{"formula": "orthorhombic ZnMgF₄", "sg": "Cmmm, orthorhombic", "case": "+1.5% shear strain between [010] and [001]", "xc": "HSE06@PBE", "calculated smallest direct gap [eV]": 7.374}
{"formula": "monoclinic ZnMgO₂", "sg": "Pc, monoclinic", "measured": "ZnMgO2 (alloy, P63mc): band gap 4.5 eV (film)", "xc": "HSE06@PBE", "calculated smallest direct gap [eV]": 3.718}
{"formula": "B2AlP2Sb", "sg": "P3m1", "xc": "GW (G0W0 from PBE)", "calculated smallest direct gap [eV]": 1.484}
{"formula": "PbSnI6", "sg": "R3", "case": "-0.8% uniaxial strain along [11-20]", "xc": "SCAN", "calculated smallest direct gap [eV]": 0.993}
{"formula": "orthorhombic GeSiO₄", "sg": "Cmmm, orthorhombic", "xc": "PBE0", "calculated smallest direct gap [eV]": 5.314}
{"formula": "cubic Na₄H₃F", "sg": "Pm3̄m, cubic", "case": "-1% uniaxial strain along [110]", "xc": "HSE06@PBE", "calculated smallest direct gap [eV]": 5.897}
{"formula": "cubic ZrO₂", "measured": "ZrO2 (monoclinic, P21/c): smallest direct gap 5.3 eV (electron energy loss spectroscopy)", "xc": "DFT-HSE06", "calculated smallest direct gap [eV]": 5.498}
{"formula": "rhombohedral PbMgSSe", "sg": "R3m, rhombohedral", "xc": "GW (G0W0 from PBE)", "calculated smallest direct gap [eV]": 1.702}
{"formula": "hexagonal AuCs₃S", "sg": "P6₃/mmc, hexagonal", "xc": "DFT-r2SCAN", "calculated smallest direct gap [eV]": 2.093}
{"formula": "orthorhombic SnCa₂S₄", "sg": "Ama2, orthorhombic", "xc": "DFT-PBEsol", "calculated smallest direct gap [eV]": 2.427}
{"formula": "rhombohedral Ti₂SrBaO₆", "sg": "R3m, rhombohedral", "case": "+1% biaxial strain in the (0001) plane", "measured": "Ti2SrBaO6 (alloy, Pm-3m): smallest direct gap 3.96 eV (film, optical transmittance)", "xc": "HSEsol", "calculated smallest direct gap [eV]": 3.570}
{"formula": "tetragonal ZrBaO₂Se", "sg": "P4/mmm, tetragonal", "case": "at 2.5 GPa", "xc": "HSE06@PBE", "calculated smallest direct gap [eV]": 3.272}